Computed values

compound	symmetry	case	method	result	experiment
CoTe	P4/nmm	sheet, 2 layers	DFT (LDA)	calculated band gap 0.00 eV	-
Cs2Li2CdHgSe4	C222	-	DFT-r2SCAN	bulk modulus 24 GPa	-
orthorhombic CaSnO3	-	-	r2SCAN+rVV10	volume 12.3 Å³ per atom	volume 12.42 Å³/atom (diffraction)
(11-20) MgScS2 surface	R-3m	3.6 Å film	mBEEF	work function 2.86 eV	-
(001) Sc5S2 surface	C2/c	15.5 Å film	HSE12s	work function 3.37 eV	-
(100) Al2PAs surface	Pca21	3.4 Å film	DFT-HSE06	electron affinity 3.54 eV	-
(10-11) Pd3S2 surface	R32	4.4 Å film	DFT-r2SCAN	mean distance to the nearest neighbour 2.375 Å; distance between the film's outermost nuclei 2.220 Å; shortest distance between two atoms 2.370 Å	-
(10-10) Hf2RuAl3 surface	P63/mmc	9.0 Å film	DFT-PBEsol	work function 3.82 eV	-